First-principles data

| compound | symmetry | case | theory | cell volume per atom [Å3/atom] | measured |
|---|---|---|---|---|---|
| rhombohedral LiSbOTe | R3m, #160 | - | SevenNet-l3i5 (machine-learned potential) | 20.6 | - |
| hexagonal SnIn2CuO6 | P-6m2, #187 | biaxial ε∥ = -0.5%, (0001) plane | CHGNet 0.3.0 (machine-learned potential) | 13.0 | - |
| orthorhombic Cu2Mn2GeSb | Pmm2, #25 | biaxial ε∥ = +2%, (100) plane | PBEsol | 15.0 | - |
| tetragonal Ni3PtCo3Cu | P-4m2, #115 | - | vdW-DF-cx | 11.2 | - |
| LiLa3MnO7 | P21/m | - | PBE+U | 12.8 | - |
| orthorhombic MnCuRb3O4 | Cmcm, #63 | - | PBE+U | 19.7 | - |
| Fe2Co3Pt | Cmmm | - | PBEsol | 11.7 | - |
| rhombohedral ordered AlP0.25As0.25Sb0.5 | R3m, #160 | - | PET-OMAD-S (machine-learned potential) | 25.2 | - |
| trigonal ordered Ti1.5Zr0.5NbN3 | P3m1, #156 | 8 GPa | PET-OMAD-S (machine-learned potential) | 9.8 | - |
| TiRuO4 | P-421m | -0.5% biaxial strain in the (100) plane | MACE-MPA-0 (machine-learned potential) | 10.8 | - |
| trigonal TaSi4C3Ge2 | P3m1, #156 | - | rev-vdW-DF2 | 14.0 | - |
| orthorhombic MgPbSSe | Pmm2, #25 | - | PBE | 26.5 | - |
| CaTaO3 | Pm-3m | +1.5% uniaxial strain along [110] | SevenNet-l3i5 (machine-learned potential) | 13.1 | - |
| rhombohedral bismuth(III) selenide | - | - | PBE+D3(BJ) | 28.2 | volume = 28.38 Å³/atom (diffraction) |
| monoclinic Sn4GeSi7 | Cm, #8 | +2% strain applied along the [010] axis | PET-OMat-S (machine-learned potential) | 25.7 | - |
| orthorhombic barium plumbate | - | biaxial ε∥ = +2.4%, (001) plane | PBEsol | 16.5 | unstrained BaPbO3 (Imma): volume = 15.44 Å³/atom (diffraction) |